HSEsol gives a sheet of Pb3GeSSe2Te (+0.75% uniaxial strain along a shortest lattice vector) a calculated VBM–CBM gap of 1.5 eV. GGA-PBE gives In4GaN3As2 in R3m, No. 160 (under an applied pressure of 5 GPa) a calculated VBM–CBM gap of 0.0 eV. In the lab, Sr2GaNbO6 (I4/m) shows a band gap of 3.8 eV (powder, diffuse reflectance). GGA-PBE predicts that Sr2GaNbO6 in Fm-3m, No. 225 has a calculated VBM–CBM gap of 3.3 eV. revPBE+D3 gives PbCd2ZnSe4 in P3m1, No. 156 a calculated VBM–CBM gap of 1.2 eV. GGA-PBEsol gives HfZrC2 in R-3m (+2% biaxial strain in the (0001) plane) a calculated VBM–CBM gap of 0.0 eV. HSE06 predicts that Sc3GaN4 in Pm-3m has a calculated VBM–CBM gap of 0.5 eV. LDA predicts that W7Nb in P-4m2, No. 115 (uniaxially strained by +0.8% along [100]) has a calculated VBM–CBM gap of 0.0 eV. Experimentally, AgCl (Fm-3m) has a band gap of 3.25 eV (0 K, indirect). AM05 predicts that rock-salt AgCl in Fm-3m, No. 225 has a calculated VBM–CBM gap of 0.8 eV. B3LYP gives Al3As2Sb in I-4m2, No. 119 ((001) plane strained biaxially by +1%) a calculated VBM–CBM gap of 2.4 eV. Experimentally, CdS (phase not stated) has a band gap of 2.4 eV (direct, bulk). mBJ gives CdS in P63mc a calculated VBM–CBM gap of 2.6 eV. LAK predicts that L12 Ni3Fe in Pm-3m, No. 221 ((001) plane strained biaxially by +2%) has a calculated VBM–CBM gap of 0.0 eV. HSE06@PBE gives PbZrO3 in P4mm, No. 99 ((001) plane strained biaxially by -1.5%) a calculated VBM–CBM gap of 3.2 eV.